PET-OMat-S (machine-learned potential) run on Ta4FeZn [P4/mcc] finished: ΔEf = -0.06 eV/atom
SG4 run on Y8RuCu2 [C2/m] (remark: doubtful: it includes the strain energy of another functional's geometry) finished: ΔEf = -0.13 eV/atom
DFT (LDA) run on ordered CsK0.5Rb0.5Se3 [Cm] (remark: doubtful: it includes the strain energy of another functional's geometry) finished: ΔEf = -0.80 eV/atom
DFT (LDA) run on ZrRh6Ge4 [P-6m2] finished: ΔEf = -0.67 eV/atom
vdW-DF3-opt1 run on Sn2Sb2Se5 [P-3m1] (remark: doubtful: it includes the strain energy of another functional's geometry) finished: ΔEf = -0.35 eV/atom; vs experimental value: Sn2Sb2Se5 (phase not stated): formation enthalpy = -338.6 kJ/mol (298 K, EMF)
rMS-RPBEl run on ordered GeSe0.125S0.375Te0.5, sheet (remark: doubtful: it includes the strain energy of another functional's geometry) finished: ΔEf = -0.05 eV/atom
vdW-DF-cx run on Rh3In4 [R-3m] (remark: doubtful: it includes the strain energy of another functional's geometry) finished: ΔEf = -0.37 eV/atom
PBEsol+D3 run on ordered Rb0.5Li0.5HCl2 [I222] finished: ΔEf = -1.50 eV/atom
SCAN run on AgAl3In2Se8 [P-4] (remark: doubtful: it includes the strain energy of another functional's geometry) finished: ΔEf = -0.77 eV/atom
hybrid DFT (HSE06) run on Ti6GeSi2 [P-62m] (remark: doubtful: it includes the strain energy of another functional's geometry) finished: ΔEf = -0.72 eV/atom
SevenNet-0 (machine-learned potential) run on ScNi2B2C (scandium nickel borocarbide) [I4/mmm] finished: ΔEf = -0.53 eV/atom
hybrid DFT (HSE06) run on Ni2CuAl3 [P4/mmm] (remark: doubtful: it includes the strain energy of another functional's geometry) finished: ΔEf = -0.58 eV/atom
DFT (LDA) run on MgPt3O8 [R-3m], sheet, 1 layer finished: ΔEf = -1.00 eV/atom
PET-OMat-S (machine-learned potential) run on Mn3IrSi [P213] finished: ΔEf = -0.32 eV/atom
r²SCAN-L run on Nb2WS6 [C2/m] (remark: doubtful: it includes the strain energy of another functional's geometry) finished: ΔEf = -1.00 eV/atom
rev-vdW-DF2 run on TiVSnS6 [R3] finished: ΔEf = -0.91 eV/atom
hybrid DFT (HSE06) run on LaPtSiGe [Amm2] finished: ΔEf = -1.10 eV/atom
BLYP run on ordered Hf0.25Zr0.25Ti1.5Ge [Amm2] finished: ΔEf = -0.51 eV/atom
MACE-MPA-0 (machine-learned potential) run on Mn5Al [Cmmm] finished: ΔEf = -0.13 eV/atom
hybrid DFT (HSE06) run on WO2 [Fm-3m] (remark: doubtful: it includes the strain energy of another functional's geometry) finished: ΔEf = -1.22 eV/atom; vs experimental value: WO2 (P21/c): formation enthalpy = -589.9 kJ/mol
hybrid DFT (HSE06) run on Ga2Al2PSbAs2 [Pm] finished: ΔEf = -0.46 eV/atom
rev-vdW-DF2 run on MgAsSe3 [R-3] finished: ΔEf = -0.50 eV/atom
HSE06+D3(BJ) run on Ag2RuBr6 [R-3], sheet, 1 layer thick (remark: doubtful: it includes the strain energy of another functional's geometry) finished: ΔEf = -0.45 eV/atom
DFT (r2SCAN) run on HfZr3SiC2 [Cmcm] finished: ΔEf = -0.93 eV/atom
DFT (r2SCAN) run on Ga2GeTe [I-42d] finished: ΔEf = -0.24 eV/atom
DFT (r2SCAN) run on MgBePbGeP4 [I-4] finished: ΔEf = -0.24 eV/atom
PET-OMat-S+D3(BJ) (machine-learned potential) run on Cs2NaLiTeSe [I212121] finished: ΔEf = -1.11 eV/atom
r²SCAN-L run on BeCd3Se4 [P-43m] finished: ΔEf = -0.71 eV/atom
TM run on Ti8TaWCo6 [I4/mmm] (remark: doubtful: it includes the strain energy of another functional's geometry) finished: ΔEf = -0.25 eV/atom
DFT (r2SCAN) run on Nb4AlB [P4/mcc] finished: ΔEf = -0.42 eV/atom
rVV10 run on La2Pt3AgSi4 [P-4m2] finished: ΔEf = -0.87 eV/atom
hybrid DFT (HSE06) run on IrSn4 [P4/nbm] (remark: doubtful: it includes the strain energy of another functional's geometry) finished: ΔEf = -0.21 eV/atom